formula, space group, method, remark, calculated energy gap [eV], experiment
Ca2LaRuO6, Pc, HSE, -, 2.83, -
ordered Cd0.8Zn0.2S, I-4, GW (G₀W₀@HSE06), -, 2.79, -
Li4BeF6, P-1, HSE, -, 10.01, -
Co3Ga2, P4/mmm, r²SCAN+rVV10, -, 0.00, -
ZnAl4As4Se, Pmn21, HSE, -, 2.23, -
RaBrCl, Pnma, HSE, -, 5.70, -
PbCl2-type BaBrCl, Pnma, HSE, -, 5.97, -
β-potassium hexafluoroaluminate, -, HSE, -, 8.92, -
Cu2MgO3, Pmmn, r²SCAN, -, 1.32, band gap = 1.0 eV
Rb3AsS3, P213, r²SCANh, -, 3.51, -
cubic double perovskite strontium aluminum tantalate, -, HSE, -, 5.23, -
γ-silver iodide, -, HSE, -, 2.50, band gap = 2.8 eV (zincblende)
Ge3TeSe2, P3m1, HSE, -, 0.69, -
lithium strontium phosphate (LiSrPO4), P61, SCAN, -, 5.81, -
Li2SiS3, Cmc21, HSE, -, 4.14, -
Bi2Ge3Se6, R-3m, HSE, -, 0.64, -
NaZn2GaTe4, I-42m, r²SCAN+rVV10, -, 1.52, -
VCo2B4, Immm, r²SCAN+rVV10, -, 0.00, -
Nd2NiSb2, P63mc, HSE, 4f levels left out, 0.00, -
HgAl2S4, Fd-3m, HSE, -, 2.37, -
ilmenite-type CuVO3, R-3, r²SCAN+U, -, 1.07, -
TiGeO4, I41md, r²SCAN, -, 1.85, -
KCuTe, P63/mmc, HSE, -, 1.65, -
DyWB4, Pbam, HSE, 4f levels left out, 0.38, -